{"compound": "Ta-Mo compound Ta4Mo3", "space_group": "No. 139", "system": "+2% [100] uniaxial strain", "method": "r2SCAN meta-GGA", "volume [Å³/atom]": 17.0}
{"compound": "AlInS3 (aluminum indium sulfide)", "space_group": "No. 160", "method": "r²SCAN+D3(BJ)", "electron effective mass [m_e]": 0.25}
{"compound": "C10H6S2", "space_group": "No. 2", "system": "under 1 GPa pressure", "method": "r2SCAN meta-GGA", "electron effective mass [m_e]": 1.45}
{"compound": "SSe3Te2Zr3", "space_group": "No. 156", "system": "(0001) plane strained biaxially by -1.2%", "method": "SCAN", "density of states within about 0.2 eV of the Fermi level [states/eV per atom]": 0.222}
{"compound": "Rh4Sb4SeS3", "space_group": "R3", "system": "+3% biaxial strain in the (0001) plane", "method": "SevenNet-l3i5 (machine-learned potential)", "energy relative to the unstrained cell [meV/atom]": 14.03, "mean in-plane stress, positive in tension [GPa]": 3.789}
{"compound": "CCr3HfN3", "space_group": "No. 123", "method": "r2SCAN meta-GGA", "formation energy [eV/atom]": -0.82}
{"compound": "Hf3GaC (hafnium gallium carbide)", "space_group": "No. 221", "method": "r2SCAN meta-GGA", "density [g/cm³]": 11.80, "mean distance to the nearest neighbour [Å]": 2.398, "lattice constant a [Å]": 4.429, "mean distance from the Hf site to its 2 nearest neighbours [Å]": 2.214}
{"compound": "ClCoO3Sr2", "space_group": "No. 129", "system": "ferromagnetic configuration", "method": "r2SCAN meta-GGA", "remark": "doubtful: the run may have ended in a false, metastable or unconverged electronic or spin state", "lattice constant a [Å]": 3.830, "lattice constant c [Å]": 14.76, "density [g/cm³]": 4.873, "mean distance to the nearest neighbour [Å]": 2.247, "experimental value": "ClCoO3Sr2 (P4/nmm): a = 3.903, c = 14.309 Å (diffraction)"}
{"compound": "AlSH", "space_group": "P1", "method": "r²SCAN+D3(BJ)", "volume [Å³/atom]": 18.7}
{"compound": "In2ZrC (indium zirconium carbide)", "space_group": "No. 194", "method": "PET-OMAD-S (machine-learned potential)", "remark": "doubtful: it relaxed to a cell whose proportions differ from the given one's by over 8%", "formation energy [eV/atom]": 0.68}
{"compound": "NaCaLaBr6 (sodium calcium lanthanum bromide)", "space_group": "No. 143", "method": "PET-MAD-S 1.6 (machine-learned potential)", "formation energy [eV/atom]": -2.29}
{"compound": "Zn8SeTe7", "space_group": "R3m", "method": "MACE-MPA-0 (machine-learned potential)", "bulk modulus [GPa]": 47}
{"compound": "CaBiF6", "space_group": "P3", "method": "GGA-PBEsol", "formation energy [eV/atom]": -2.70}
{"compound": "Pb3S4Se2Sn3", "space_group": "No. 156", "method": "r²SCAN+SOC", "remark": "doubtful: the gap is so narrow that the bands may be crossed or inverted", "calculated smallest direct gap [eV]": 0.143}
{"compound": "Ca6SO2Br6", "space_group": "P-31m", "method": "rVV10", "formation energy [eV/atom]": -2.44}
{"compound": "Mo-Ru-Fe compound MoRuFe2", "space_group": "No. 123", "method": "revTPSS", "remark": "not the ground state; doubtful", "formation energy [eV/atom]": 0.11}
{"compound": "BaO12Sc2Te4", "space_group": "No. 2", "system": "-3.6% [100] uniaxial strain", "method": "PET-OMat-S (machine-learned potential)", "volume [Å³/atom]": 17.6}
{"compound": "BaFeO6Sb", "space_group": "No. 149", "system": "↑↓↑↓ spin stacking of (0001) planes", "method": "HSE06 hybrid DFT", "calculated band gap [eV]": 2.57}
{"compound": "LiN3 (lithium nitride)", "space_group": "No. 166", "system": "under +3.38% shear between [0001] and [1-100]", "method": "HSEsol", "calculated band gap [eV]": 4.65}
{"compound": "Sn2HgSeTe2", "space_group": "Imm2", "method": "r2SCAN meta-GGA", "volume [Å³/atom]": 29.5}
{"compound": "MgPb3TeS2Se", "space_group": "P1", "method": "GGA-PBEsol", "hole mass (harmonic mean over directions) [m_e]": 0.230}
{"compound": "NaSrCoH6 (sodium strontium cobalt hydride)", "space_group": "No. 216", "method": "GGA-PBEsol", "formation energy [eV/atom]": -0.46}
{"compound": "B2CNi2U", "space_group": "No. 139", "system": "+2.25% [110] uniaxial strain", "method": "DFT-LDA", "density of states within about 0.4 eV of the Fermi level [states/eV per atom]": 1.095, "largest spin moment on one atom [μB]": 0.871}
{"compound": "CrGa2O8Te", "space_group": "No. 65", "system": "(001) plane strained biaxially by -2.4%", "method": "HSE06 hybrid DFT", "magnetic moment [μB/atom]": 0.17}